Calculated properties

## SnSi3 (P-4m2)
MS-PBEl results
V/N: 23.6 Å³ per atom

## CuNiLaCa (Amm2), -4.5% strain applied along the [001] axis
PET-OMAD-S (machine-learned potential) results
remark: doubtful: it relaxed to a cell whose proportions differ from the given one's by over 8%
V/N: 21.7 Å³ per atom

## IrCoF6 (R-3), at p = 3 GPa
HISS results
V/N: 12.1 Å³ per atom

## Be2Cd3S4Te (R3m)
PET-OMat-S+D3(BJ) (machine-learned potential) results
V/N: 22.1 Å³ per atom

## K2O (Pnma)
r²SCAN results
V/N: 19.8 Å³ per atom
experimental value: K2O (Fm-3m): volume = 22.22 Å³/atom (diffraction)

## MgHg4Se3Te2 (R3m)
r²SCAN results
V/N: 31.3 Å³ per atom

## NaAlSTe (I212121)
PET-OMAD-S (machine-learned potential) results
V/N: 26.8 Å³ per atom

## YBaSe2F (P4/mmm)
GGA-PBEsol results
V/N: 26.4 Å³ per atom